DFT results

Sc3Ta3Cd2 (P-4m2), +1% biaxial strain in the (100) plane by PET-OMat-S (machine-learned potential) → volume 20.4 Å³/atom
orthorhombic SeV (Cmcm), at 8 gigapascals by GGA-PBEsol → volume 15.5 Å³/atom [observed: SeV (P63/mmc) at ambient pressure: volume = 16.59 Å³/atom (diffraction)]
cubic Ga2LiPd (Fm-3m), (001)-plane biaxial strain: +0.8% by GGA-PBEsol → volume 14.2 Å³/atom [observed: unstrained Ga2LiPd (Fm-3m): volume = 13.87 Å³/atom (diffraction)]
monoclinic CuMgO4Zn2 (Pm) by RPBE → volume 12.7 Å³/atom
rhombohedral BrGa2Sb (R-3m) by GGA-PBE → volume 27.6 Å³/atom
monoclinic ordered Mg0.5Cd0.5WO4 (P2), ε_[001] = +1.2%, uniaxial by PET-MAD-S 1.6+D3(BJ) (machine-learned potential) → volume 11.7 Å³/atom
B2 HgLa, (001)-plane biaxial strain: +1.5% by CHGNet 0.3.0 (machine-learned potential) → volume 30.3 Å³/atom [observed: unstrained HgLa (Pm-3m): volume = 28.25 Å³/atom (diffraction)]
orthorhombic ordered Hf0.25Ti0.5Zr0.25O2 (Pmm2) by SevenNet-0 (machine-learned potential) → volume 13.2 Å³/atom
hexagonal BCV (P-6m2), (11-20)-plane biaxial strain: -1.2% by MACE-MPA-0 (machine-learned potential) → volume 7.3 Å³/atom
orthorhombic GeO6Si2 (C222), ε_[001] = -1%, uniaxial by r2SCAN meta-GGA → volume 14.5 Å³/atom
rhombohedral Al3Ir (R-3m), ε_[1-100] = -2.4%, uniaxial by PET-OMAD-S (machine-learned potential) → volume 15.0 Å³/atom
W4Ta3 (I4mm) by GGA-PBEsol → volume 16.8 Å³/atom
hexagonal AlN3Ti4 (P6_3/mmc), (0001)-plane biaxial strain: +2% by GGA-PBEsol → volume 11.4 Å³/atom [observed: unstrained AlN3Ti4 (P63/mmc): volume = 11.33 Å³/atom (diffraction)]
hexagonal NiPt (P-6m2) by EAM (force field) → volume 12.5 Å³/atom
rhombohedral BiFe2O6Ti (R3), (0001)-plane biaxial strain: +4.5% by SevenNet-l3i5 (machine-learned potential) → volume 12.5 Å³/atom
cubic Cd2MgO6Te (Fm-3m) by SevenNet-l3i5 (machine-learned potential) → volume 12.3 Å³/atom
trigonal Al3O6Sc (P-3m1), (0001)-plane biaxial strain: -1% by PET-MAD-S 1.6 (machine-learned potential) → volume 9.6 Å³/atom
hexagonal B2Ni13Y3 (P6/mmm) by PET-OMat-S (machine-learned potential) → volume 12.7 Å³/atom
tetragonal InMoS8SnY (I-4m2), at 4.5 gigapascals by PET-MAD-S 1.6 (machine-learned potential) → volume 23.8 Å³/atom
rhombohedral CGeSnV (R3m) by DFT-LDA → volume 17.0 Å³/atom
diamond cubic Si by GFN1-xTB (tight binding) → volume 22.0 Å³/atom [observed: volume = 20.02 Å³/atom (300 K, diffraction)]
tetragonal AlO6RuSc2 (P4/mmm) by GGA-PBEsol → volume 10.4 Å³/atom
cubic Cs2I6LiSb (Fm-3m), (001)-plane biaxial strain: +1.5% by DFT-LDA → volume 39.7 Å³/atom
monoclinic ordered Hf1.5Zr0.5TaN3 (C2), ε_[001] = +1.2%, uniaxial by GGA-PBE → volume 11.5 Å³/atom
trigonal MgS3Zn2 (P3m1), (0001)-plane biaxial strain: +2% by PET-OMAD-S+D3(BJ) (machine-learned potential) → volume 20.2 Å³/atom
orthorhombic AsCuO (Pnma) by r2SCAN meta-GGA → volume 14.8 Å³/atom
cubic ordered CdSe0.75S0.25 (Pm-3m) by DFT-LDA → volume 21.3 Å³/atom
tetragonal C3GePb4 (P-4m2), at 2 gigapascals by r2SCAN meta-GGA → volume 21.2 Å³/atom
Ge2SbGaTe5 (P3m1), -1.6% biaxial strain in the (0001) plane by rev-vdW-DF2 → volume 28.0 Å³/atom
TaSiC2 (P-4m2) by r2SCAN meta-GGA → volume 12.4 Å³/atom
triclinic FeLa5O16Os3 (P-1) by PBE+U → volume 13.2 Å³/atom
GeF2 (P212121) by rev-vdW-DF2 → volume 15.7 Å³/atom [observed: volume = 16.73 Å³/atom (diffraction)]